Calculated properties

In experiments on unstrained NiFe (tetrataenite, P4/mmm), the density is 8.275 g/cm³ (calculated from cell). When NiFe (P-6m2, No. 187) (uniaxial strain ∥ [1-100]: -0.8%) is calculated with DFT (PBEsol), the lattice parameter a is 2.460 Å, the length of lattice vector c is 4.064 Å, the mass density is 8.877 g/cm3, the mean nearest-neighbour (NN) spacing is 2.460 Å, the shortest bond length from Fe to its first coordination sphere is 2.460 Å and the first-shell Fe bond distance (max.) is 2.483 Å.
When Pt4SiGe3 (Pm, No. 6) ((001) biaxial strain, ε = -2.4%) is calculated with DFT (PBE), the DOS within ~0.2 eV of E_F is 0.476 states/eV per atom, the E(ε) − E(0) is 8.147 meV atom⁻¹ and the average in-plane stress (tensile positive) is -2.724 GPa.
In the lab, unstrained Pr3InN (Pm-3m) shows a volume of 25.14 Å³/atom (diffraction). We ran PET-OMat-S (machine-learned potential) on Pr3InN (Pm-3m, No. 221) ((001) biaxial strain, ε = -1.6%) and found that its V/N is 26 Å3/atom.
We ran CHGNet 0.3.0 (machine-learned potential) on Mg6CdZnSe8 (Cmmm, No. 65) ((100) biaxial strain, ε = +1%) and found that its V/N is 21 Å3/atom.